DFT results

bixbyite In2O3 in Ia-3 was studied in HSE, where its a equals 10.123 Å. Experimentally, In2O3 (Ia-3) has a = 10.14 Å (cubic).

Within revTPSS, monoclinic NiP2 is found to have a V/N of 14.1 Å^3/atom. In experiments on NiP2 (C2/c), the volume is 14.59 Å³/atom (diffraction).

Within r²SCAN, zinc-blende AlAs in F-43m (remark: of the electrons alone, at long wavelengths) is found to have an optical index n of 2.87 and a linear birefringence of 0.000. Measurements on it find a refractive index of 2.95 (at 850 nm).

PdAg2O2 in Immm was studied in GGA-PBEsol, where its lattice parameter b equals 4.500 Å and its c lattice constant equals 9.924 Å. As measured, it has a = 3.008, b = 4.555, c = 9.898 Å (diffraction, on the paper's own axes).

filled skutterudite Fe4CeP12 was studied in revPBE, where its C33 equals 337 GPa, its C44 equals 124 GPa and its C66 equals 124 GPa.

Li4GeS4 in Pnma (on the r2SCAN structure) was studied in HSE, where its theoretical E_g equals 3.65 eV. In experiments on it, the band gap is 4.13 eV (orthorhombic).

Within GLLB-SC, cubic SnRb2Br6 (on the r2SCAN+rVV10 structure) is found to have a theoretical lowest direct bandgap of 2.65 eV.

rutile SnO2 was studied in r²SCAN+D4, where its longitudinal elastic wave velocity equals 7.03 km/s, its speed of sound (shear) equals 3.78 km/s and its θ_Debye equals 535 K. In experiments on it, the longitudinal speed of sound is 6.91 km/s (polycrystal, ultrasonic), the transverse speed of sound is 3.84 km/s (rutile) and the Debye temperature is 554.8 K (rutile, 298 K, from elastic constants, Hill average of measured single-crystal constants).

fluorite CaF2 was studied in LDA, where its frequency of the q = 0 transverse optical mode equals 278 cm⁻¹. Experiment gives it a zone-centre TO phonon of 261 cm⁻¹.

Within r²SCAN, La3Si2 in P4/mbm is found to have a V/N of 28.3 Å^3/atom.

Within r²SCAN+rVV10, DyCuGe in P63mc is found to have an a of 4.207 Å and a c lattice constant of 7.211 Å. In the lab, DyCuGe (P63mc) shows a = 4.231, c = 7.179 Å (polycrystal, 300 K, powder XRD).

Al in Fm-3m was studied in r²SCAN+D3, where its longitudinal elastic wave velocity equals 7.50 km/s, its speed of sound (shear) equals 4.07 km/s and its θ_Debye equals 541 K. Measurements on it find a longitudinal speed of sound of 6.35 km/s (commercial purity 1100-O), a transverse speed of sound of 3109 m/s (polycrystal) and a Debye temperature of 428 K (low-temperature value).